DFT results

r2SCAN gives Mg$_3$ZnO$_4$ in P4/nmm a mean lattice thermal conductivity at 300 K of 20.30 W/(m K), a lattice thermal conductivity across the c axis at 300 K of 22.04 W/(m K), a lattice thermal conductivity along the c axis at 300 K of 16.82 W/(m K) and a mean lattice thermal conductivity at 300 K with a single isotope of each element of 21.05 W/(m K). AM05 gives Na$_4$Be$_4$AsP$_3$ in I4mm (remark: doubtful: it includes the strain energy of another functional's geometry) an energy of mixing from NaBeP and NaBeAs in the P4/nmm structure of 1.810 meV/atom. PBEsol predicts that ordered In0.25Ga0.25Al0.5N in R3m, No. 160 (biaxial ε∥ = -3.6%, (0001) plane) has a calculated smallest direct gap of 0.790 eV. SevenNet-0 (machine-learned potential) gives K$_2$PtTe$_2$ in Cmc2$_1$ (remark: without LO-TO splitting) a highest zone-center phonon frequency of 156 cm⁻¹. LAK predicts that LaCoAl in C2/m (remark: doubtful: it includes the strain energy of another functional's geometry) has a formation energy of -0.19 eV per atom. SevenNet-0+D3(BJ) (machine-learned potential) predicts that Bi$_3$SbS$_3$Te$_3$ in Pm has a formation energy of -0.34 eV per atom. LDA predicts that Hf$_2$TiSSe$_5$ in P3m1 (remark: doubtful: it includes the strain energy of another functional's geometry) has a formation energy of -1.30 eV per atom. PBEsol predicts that AlPt$_3$ in Pm$\bar{3}$m has a formation energy of -0.71 eV per atom. Experiment gives AlPt3 (P4/mbm) a formation enthalpy of -280 kJ/mol (quoted from the de Boer 1988 and Pretorius 1991 compilations).